First-principles data

GGA-PBEsol gives tetragonal FePdNiPt in P4/mmm, no. 123 (m/n superlattice, m = 1, n = 1) a volume of 13 Å³ per atom.
GGA-PBEsol gives HfSnGeSiO8 in P2 (2 + 2 superlattice) a volume of 10 Å³ per atom.
PET-MAD-S 1.6 (machine-learned potential) gives In4AlGaAs4Sb2 in P3m1 (1 + 1 superlattice) a volume of 29 Å³ per atom.
GGA-PBEsol gives cubic Cs2CdPbF6 in Fm-3m, no. 225 (m/n superlattice, m = 1, n = 1) a volume of 20 Å³ per atom.
PET-OMat-S (machine-learned potential) gives rhombohedral FeCoPdNi in R3m, no. 160 a volume of 12 Å³ per atom.
rev-vdW-DF2 predicts that hexagonal TaWS4 in P-6m2, no. 187 has a volume of 19 Å³ per atom.
MACE-MPA-0 (machine-learned potential) gives paraelectric LiTaO3 a volume of 11 Å³ per atom. Experiment gives LiTaO3 (R3c) a volume of 10.56 Å³/atom (diffraction).
CHGNet 0.3.0 (machine-learned potential) predicts that Sr2TiSnO6 in Fm-3m (1 + 1 superlattice) has a volume of 13 Å³ per atom.
GGA-PBEsol predicts that orthorhombic MnCrN2F2 in Cmm2, no. 35 (m/n superlattice, m = 2, n = 2) has a volume of 11 Å³ per atom.
r²SCAN predicts that tetragonal ZnSnSb2 in I-42d, no. 122 has a volume of 32 Å³ per atom.
GFN1-xTB (tight binding) predicts that InGa2AlAs2P2 in Pm (1 + 1 superlattice) has a volume of 23 Å³ per atom.
GGA-PBEsol gives hexagonal ZrC in P63/mmc, no. 194 a volume of 13 Å³ per atom. Measurements on ZrC (Fm-3m) find a volume of 12.98 Å³/atom (298 K, diffraction).
GGA-PBEsol predicts that orthorhombic ordered Al0.5Ga0.5P0.5As0.5 in Pmm2, no. 25 (m/n superlattice, m = 1, n = 1) has a volume of 22 Å³ per atom.
EAM (force field) predicts that trigonal AuPd2 in P-3m1, no. 164 has a volume of 15 Å³ per atom.
WC gives trigonal ordered HgTe0.5Se0.5 in P3m1, no. 156 (m/n superlattice, m = 4, n = 4) a volume of 32 Å³ per atom.
PET-OMAD-S (machine-learned potential) gives hexagonal ZrN in P63/mmc, no. 194 a volume of 12 Å³ per atom. When ZrN (Fm-3m) is measured, the volume is 11.99 Å³/atom (diffraction).
GGA-PBEsol predicts that hexagonal KGeSb in P63mc, no. 186 has a volume of 31 Å³ per atom.
GGA-PBEsol gives orthorhombic MnPtTe2 in Pmma, no. 51 a volume of 21 Å³ per atom.
GGA-PBE gives tetragonal Co4Mn2TiSb in P4/mmm, no. 123 (m/n superlattice, m = 1, n = 1) a volume of 13 Å³ per atom.
PET-OMAD-S (machine-learned potential) predicts that orthorhombic Sc2InN3 in Immm, no. 71 has a volume of 12 Å³ per atom.
GGA-PBEsol predicts that rhombohedral Lu2PBi in R-3m, no. 166 has a volume of 24 Å³ per atom.
GGA-PBEsol gives tetragonal ordered TiTa0.5Nb0.5Ru2 in P4/mmm, no. 123 a volume of 15 Å³ per atom.
MACE-MPA-0 (machine-learned potential) gives trigonal MnCdAsI in P3m1, no. 156 a volume of 26 Å³ per atom.
GGA-PBE predicts that hexagonal HfWN2 in P-6m2, no. 187 has a volume of 11 Å³ per atom.
PBE+D3(BJ) gives trigonal ZrSSe in P3m1, no. 156 (remark: doubtful) a volume of 23 Å³ per atom.
rVV10 gives orthorhombic ordered GeS0.5Te0.5 in Pmc21, no. 26 a volume of 26 Å³ per atom.
GGA-PBE predicts that orthorhombic LaYNi2C4 in Pmm2, no. 25 (m/n superlattice, m = 2, n = 2) has a volume of 13 Å³ per atom.
vdW-DF predicts that fcc Ir in Fm-3m has a volume of 15 Å³ per atom. In experiments on Ir (Fm-3m), the volume is 14.15 Å³/atom (diffraction).
PBE+D3(BJ) predicts that HfSnCl8 in P-1 (2 + 2 superlattice) has a volume of 27 Å³ per atom.
GGA-PBEsol gives orthorhombic AgCu3Ni2Al2 in Pmm2, no. 25 a volume of 12 Å³ per atom.
MS2 gives cubic Mg2Ge a volume of 22 Å³ per atom.
rev-vdW-DF2 predicts that monoclinic ordered TiS0.5SeTe0.5 in Pm, no. 6 has a volume of 23 Å³ per atom.